Calculated properties

formula; space group; case; functional; remark; result; lab value
27R-silicon carbide; R3m, no. 160; +1.5% axial strain in the [1-100] direction; GW (G₀W₀@r²SCAN); -; computed direct gap E_g,dir 4.117 eV; unstrained SiC (3C, F-43m): smallest direct gap = 6.0 eV (298 K)
rhombohedral InGa3AlN5; R3m, no. 160; +1.6% biaxial strain in (0001), no Poisson relaxation; hybrid DFT (HSE06); -; "mean NN distance 1.955 Å; distance from gallium to the closest atom in its first coordination shell 1.930 Å; maximum first-shell Ga–neighbour separation r_max 1.997 Å"; -
hexagonal TaSnSe2; P-6m2, no. 187; -0.75% axial strain in the [1-100] direction; DFT (r2SCAN); -; "DOS within ~0.2 eV of E_F 0.392 states/eV per atom; mean Fermi velocity ⟨v_F⟩ 5.474 10⁵ m/s; energy relative to the unstrained structure 0.448 meV atom⁻¹; tension-positive uniaxial stress -0.892 GPa"; -
orthorhombic BTe; Fmm2, no. 42; -; r²SCAN+D3(BJ); -; volume per atom 21.1 Å^3/atom; -
monoclinic Cu2Tl2STe3; C2, no. 5; -; MACE-MPA-0 (machine-learned potential); -; B_0 39 GPa; -
cubic ordered Mg0.25Cd0.75S; P-43m, no. 215; -; hybrid DFT (HSE06); -; computed direct gap E_g,dir 2.674 eV; -
orthorhombic CaO3; Aea2, no. 41; +0.5% biaxial strain parallel to (001); SevenNet-0 (machine-learned potential); -; volume per atom 12.9 Å^3/atom; -
trigonal Sc3C2; P-3m1, no. 164; -; hybrid DFT (HSE06); -; softest optical mode frequency at q = 0 (negative if unstable) 133.3 cm^-1; -
RuB; P-6m2; -; DFT (LDA); doubtful: it includes the strain energy of another functional's geometry; heat of formation -0.34 eV atom⁻¹; -
cubic Ta3Pd; Pm-3n, no. 223; -; PET-OMAD-S (machine-learned potential); -; "Voigt–Reuss–Hill shear modulus 95.68 GPa; Hill-averaged Young's modulus 248.1 GPa; single-crystal elastic constant C11 393.2 GPa; single-crystal elastic constant C12 107.9 GPa; single-crystal elastic constant C44 72.86 GPa; VRH Poisson's ratio 0.296"; -
monoclinic Pt5Sn; C2/m, no. 12; -; PET-OMat-S (machine-learned potential); doubtful: it relaxed to a cell whose proportions differ from the given one's by over 8%; "Voigt–Reuss–Hill shear modulus 33.66 GPa; Hill-averaged Young's modulus 95.37 GPa; VRH Poisson's ratio 0.417; aggregate compressional wave velocity V_P 3.581 km/s; polycrystalline transverse sound velocity 1.352 km/s; Debye temperature derived from elastic moduli 179.6 K"; -
cubic ReSTe; F-43m, no. 216; -; DFT (r2SCAN); -; "lattice parameter a 10.14 Å; mass density 8.825 g/cc; mean NN distance 2.494 Å"; a = 10.057 Å (diffraction)
orthorhombic HfV3CN3; Amm2, no. 38; -; SevenNet-l3i5 (machine-learned potential); without LO-TO splitting; highest Γ-point phonon frequency 737 cm^-1; -
rhombohedral ordered Sc0.5Al0.5N; R3m, no. 160; -; MACE-MPA-0 (machine-learned potential); -; heat of formation -1.45 eV atom⁻¹; -
orthorhombic Pt4AgTiCu4; Pmmm, no. 47; -4.5% biaxial strain in (100), no Poisson relaxation; DFT-PBEsol; -; computed electronic band gap 0.00 eV; -
monoclinic Ti6C3N2; C2/m, no. 12; -; DFT (r2SCAN); -; DOS within ~0.4 eV of E_F 0.343 states/eV per atom; -